rev-vdW-DF2 predicts that TaGaSe4 (space group P2/m) (+3% uniaxial strain along [001]) has a mean atomic volume of 24.1 Å^3/atom.
PBE predicts that SnGe2Se3 (space group C2/m) (+2.25% biaxial strain in the (010) plane, other dimensions held) has a calculated VBM–CBM gap of 0.00 eV.
PET-OMat-S (machine-learned potential) predicts that MoNbAl6 (space group C2/m) has a mean atomic volume of 15.6 Å^3/atom.
r2SCAN+D3(BJ) gives VAsF (space group Cmmm) (remark: not the ground state) an average DOS within approximately ±0.2 eV of the Fermi level of 0.484 states/eV per atom, a near-E_F spin polarization of 13.38 % and a largest on-site spin moment of 1.854 Bohr magnetons.
MACE-MPA-0 (machine-learned potential) gives InGaZnO4 (space group R3m) (+2% biaxial strain in the (0001) plane, other dimensions held) an energy difference ΔE with respect to the unstrained lattice of 9.940 meV/atom and an average in-plane stress (tensile positive) of 6.247 GPa.
PET-MAD-S 1.6 (machine-learned potential) gives CdNa2Ge (space group F-43m) a shear modulus (VRH average) of 17.88 GPa, a Hill-averaged Young's modulus of 45.36 GPa, a C11 of 47.94 GPa, a C12 of 24.99 GPa, a C44 of 24.08 GPa and a ν_VRH of 0.268.
EDIP (force field) predicts that carborundum (SiC) (space group P3m1) has a ΔE relative to the WZ phase of 0.00 meV/atom.
PBE predicts that Ti3AlC2 (space group P63/mmc) has a mean atomic volume of 12.8 Å^3/atom.
PBEsol predicts that SnSi3Ge4 (space group P-43m) (+1% biaxial strain in the (001) plane) has an energy difference ΔE with respect to the unstrained lattice of 1.702 meV/atom and an average in-plane stress (tensile positive) of 1.241 GPa.
PBEsol predicts that NbZrHfN3 (space group I4mm) (+1.6% biaxial strain in the (001) plane, other dimensions held) has an average DOS within approximately ±0.2 eV of the Fermi level of 0.369 states/eV per atom, an energy difference ΔE with respect to the unstrained lattice of 12.63 meV/atom and an average in-plane stress (tensile positive) of 11.09 GPa.
PBE+D3(BJ) predicts that In4Se3S (space group P3m1) has a C13 of 12.55 GPa, a C33 of 36.98 GPa and a C44 of 8.78 GPa.
optB88-vdW gives Cd4S3Se (space group P3m1) (-0.5% biaxial strain in the (0001) plane) a harmonic average of the effective mass of holes over crystal directions of 0.286 m0.
PBEsol gives Al2In5PAs6 (space group Imm2) (-1% biaxial strain in the (001) plane) (remark: doubtful: the gap is so narrow that the bands may be inverted) an electron effective mass of 0.02 m0.
RPBE gives Pb3GeSn2 (space group Cm) an average DOS within approximately ±0.2 eV of the Fermi level of 0.189 states/eV per atom.
PBEsol gives GeSi3O8 (space group P-4) a lattice constant a of 4.970 Å, a c-axis lattice parameter of 7.433 Å, a crystallographic density D_x of 2.576 g/cm3, a mean nearest-neighbour distance of 1.635 Å, a distance from germanium to the closest atom in its first coordination shell of 1.736 Å and a maximum distance from Ge to its first-shell neighbors of 1.736 Å.
PW91 predicts that Al3LiGd (space group I4mm) has a largest on-site spin moment of 7.001 Bohr magnetons.
PBE gives a sheet of SnGeS4 (+2% uniaxial strain in its plane, at right angles to a shortest lattice vector, other dimensions held) an IP of 6.58 eV.
PBEsol gives Al3Cu2Ni (space group P4/mmm) a mean atomic volume of 12.5 Å^3/atom.
B3LYP predicts that WSSe (space group P-3m1) (+1.5% uniaxial strain along [11-20]) has a calculated VBM–CBM gap of 1.70 eV. Measurements on WSSe (P3m1) find an optical gap of 1.84 eV (film, 1 layer, photoluminescence band centre).
RPBE gives Pb2Ru3La (space group P6/mmm) a net magnetization of 0.20 μB per atom.
r2SCAN predicts that VTaC2 (space group R-3m) has an average DOS within approximately ±0.2 eV of the Fermi level of 0.396 states/eV per atom and an average v_F of 5.024 10⁵ m/s.
PBE gives cubic ZrO2 (space group Fm-3m) (at 3 GPa) a harmonic average of the effective mass of holes over crystal directions of 0.709 m0.
PBE predicts that HgTe (space group P3221) (remark: without LO-TO splitting) has a highest phonon wavenumber at q = 0 (without LO–TO splitting) of 167 cm^-1. In the lab, HgTe (zinc blende, F-43m) shows a highest zone-centre phonon of 116 cm⁻¹ (film, 1.5 K, resonant Raman scattering).
r2SCAN gives ilmenite-type magnesium metagermanate (space group R-3) (at 2.5 GPa) an electron effective mass of 0.36 m0.